2H-CuAlO2 in P63/mmc
functional: rigid-ion Morse (force field)
volume: 9.8 Å³/atom
experimental value: volume 9.99 Å³/atom (diffraction)

AlInN2 in P3m1, No. 156
functional: PET-MAD-S 1.6+D3(BJ) (machine-learned potential)
volume: 12.8 Å³/atom

CSi3 in P3
functional: MACE-MPA-0 (machine-learned potential)
volume: 15.0 Å³/atom

CoNiGeSi in Pmc21
functional: DFT (PBEsol)
volume: 12.3 Å³/atom

Pt3S2Se6Sn in P2/m, No. 10
functional: PBE+D3(BJ)
volume: 20.8 Å³/atom

LaAuSb2 in P4/nmm
functional: PET-OMat-S (machine-learned potential)
volume: 26.5 Å³/atom
experimental value: volume 25.66 Å³/atom (diffraction)

diindium pentatelluride (In2Te5) in Cmc2_1, No. 36
functional: PBE+D3(BJ)
volume: 33.5 Å³/atom
experimental value: In2Te5 (C2/c): volume 35.19 Å³/atom (diffraction)

Li3PS3Se in Cm, No. 8
functional: PBE+D3(BJ)
volume: 19.3 Å³/atom